Calculated properties

V5Cr (P4/mmm) / r²SCAN / mass per unit volume: 6.587 g/cm³ / mean nearest-neighbour distance: 2.537 angstrom / a: 2.946 angstrom / c: 8.908 angstrom / mean distance between the V site and its first-shell neighbors: 2.710 angstrom
La2AlSi2 (Immm) / r2SCAN+SOC / calculated bandgap energy: 0.0 eV
K2CdO2 (I4/mmm) / r²SCAN / calculated bandgap energy: 2.0 eV
CaMgRh2N2 (P4/mmm) / optB86b-vdW / D(E) averaged from about 0.4 eV below to about 0.4 eV above EF: 0.505 states/eV per atom
Sr2La2O2Te3 (C2/m) / HISS / calculated minimum direct band gap: 2.360 eV / hole eff. mass (directional harmonic avg.): 0.382 m_0
ordered Hf0.5Ti0.5IrZnGa (P-4m2) / PBEsol / minimum optical phonon frequency ω_min at the Γ point (imaginary modes negative): 70.21 cm^-1
V3CrSe8 (P-3m1) / rVV10 (remark: doubtful) / G_VRH: 21.64 GPa / VRH Young's modulus: 54.08 GPa / elastic stiffness coefficient c11: 95.63 GPa / elastic stiffness coefficient c12: 11.88 GPa / elastic stiffness coefficient c13: 23.08 GPa / elastic stiffness coefficient c33: 38.80 GPa
Pb2SnSe3 (Immm) / r2SCAN+rVV10 (remark: doubtful: the gap is so narrow that the bands may be crossed or inverted) / calculated bandgap energy: 0.1 eV [measured: Pb2SnSe3 (alloy, Fm-3m): band gap = 0.1 eV (film, doped, 2 K, infrared Landau-level magneto-spectroscopy)]
β-barium hexafluorozirconate, under biaxial strain of +3% in the (001) plane / LDA (remark: doubtful: it relaxed to a cell whose proportions differ from the given one's by over 8%; without LO-TO splitting) / highest Γ-point phonon frequency: 557 cm^-1
Ir2B3 (P63/mmc) / r²SCAN / D(E) averaged from about 0.2 eV below to about 0.2 eV above EF: 0.204 states/eV per atom
ordered Sn0.25Si0.75 (P-6m2), uniaxial strain ∥ [0001]: +0.5% / r²SCAN / D(E) averaged from about 0.2 eV below to about 0.2 eV above EF: 0.097 states/eV per atom / strain energy Es: 0.292 meV atom⁻¹ / uniaxial stress σ (positive in tension): 0.835 GPa
BrF5 (Cmc21), at 3 GPa / HSE06+D3(BJ) (remark: without LO-TO splitting) / highest Γ-point phonon frequency: 729 cm^-1
ZnCo2Ga (Fm-3m) / TPSS / D(E) averaged from about 0.2 eV below to about 0.2 eV above EF: 0.492 states/eV per atom / Fermi-surface average of vF: 4.236 10⁵ m/s
Ge3Ga3Sb3SeS2 (P31m), +2% strain along the [11-20] axis, no transverse cell relaxation / HSE06+D3(BJ) / calculated minimum direct band gap: 0.765 eV / strain energy Es: 3.182 meV atom⁻¹ / uniaxial stress σ (positive in tension): 1.999 GPa
iridium monoboride (IrB) (Immm) / PBEsol / D(E) averaged from about 0.2 eV below to about 0.2 eV above EF: 0.384 states/eV per atom / Fermi-surface average of vF: 5.048 10⁵ m/s / Drude ħω_p (rms average over x, y and z): 5.618 eV / directionally averaged resistivity–mean free path product: 10.03 10⁻¹⁶ Ω m²
Zr3TiNb2N6 (C2/m) / HSE06 / volume: 11 Å^3/atom
half-Heusler ZrRhBi, under biaxial strain of -1% in the (001) plane / PBEsol / minimum optical phonon frequency ω_min at the Γ point (imaginary modes negative): 158.0 cm^-1
Rb3AgMg4Sb4 (I4mm) / PBEsol / calculated bandgap energy: 0.0 eV
TiNi5 (Cmmm) / PET-OMat-S (machine-learned potential) / minimum optical phonon frequency ω_min at the Γ point (imaginary modes negative): 173.0 cm^-1
In4Se5S (Cm), +2.4% uniaxial strain along [010] / PET-OMat-S+D3(BJ) (machine-learned potential) / strain energy Es: 3.478 meV atom⁻¹ / uniaxial stress σ (positive in tension): 1.850 GPa
Hg2Al3GaSe4 (Cm) / PBEsol (remark: doubtful: the cells may differ in a second way, such as a distortion that only some of them made, so their differences needn't come from the stated change) / mean nearest-neighbour distance: 2.611 angstrom
Ti5CN4 (P-6m2) / r²SCAN / calculated bandgap energy: 0.0 eV
Mg3Hf2TiIr3Al3 (Imm2), under biaxial strain of -0.75% in the (001) plane / GLLB-SC / calculated minimum direct band gap: 1.732 eV
IrCuGa4 (I422) / r²SCAN / basal-plane ρe-ph at room temperature: 34.73 μΩ-cm / c-axis ρe-ph at room temperature: 47.81 μΩ-cm / electron-phonon mass enhancement parameter λ: 1.095 / 300 K electron mean free path: 3.012 nm
ordered TiTaSi0.25Ge0.75 (Amm2), under biaxial strain of -2.4% in the (100) plane / MACE-MPA-0 (machine-learned potential) / minimum optical phonon frequency ω_min at the Γ point (imaginary modes negative): -47.82 cm^-1
Al5N2PAs2 (Cm) / r²SCAN / heat of formation: -0.8 eV atom⁻¹
La3Y3Mg2InAl3 (Imm2) / PBEsol / heat of formation: -0.3 eV atom⁻¹
PbGeSn2S3Se (Pm) / HSE06 (remark: doubtful: it includes the strain energy of another functional's geometry) / mixing enthalpy with respect to Pm Pb2Sn2S3Se and Pm Ge2Sn2S3Se: -6.128 meV atom⁻¹
KMgRhCl6 (P312) / BEEF-vdW / G_VRH: 10.37 GPa / VRH Young's modulus: 26.78 GPa / elastic stiffness coefficient c11: 48.13 GPa / elastic stiffness coefficient c12: 19.18 GPa / elastic stiffness coefficient c13: 13.67 GPa
Sr2Cu2TiSe5 (C2/m) / r²SCAN / heat of formation: -1.4 eV atom⁻¹
ordered CaHf0.5Zr0.5Sb0.5P1.5 (Pm), (001) biaxial strain, ε∥ = +1%, ε⊥ = 0 / r²SCAN / mean nearest-neighbour distance: 2.750 angstrom / minimum first-shell coordination distance d_min of Hf: 2.632 angstrom / longest Hf–X distance (X = first-shell neighbor): 2.897 angstrom
Ga3Pt2 (P-3m1) / r²SCAN / volume: 16 Å^3/atom [measured: volume = 15.95 Å³/atom (diffraction)]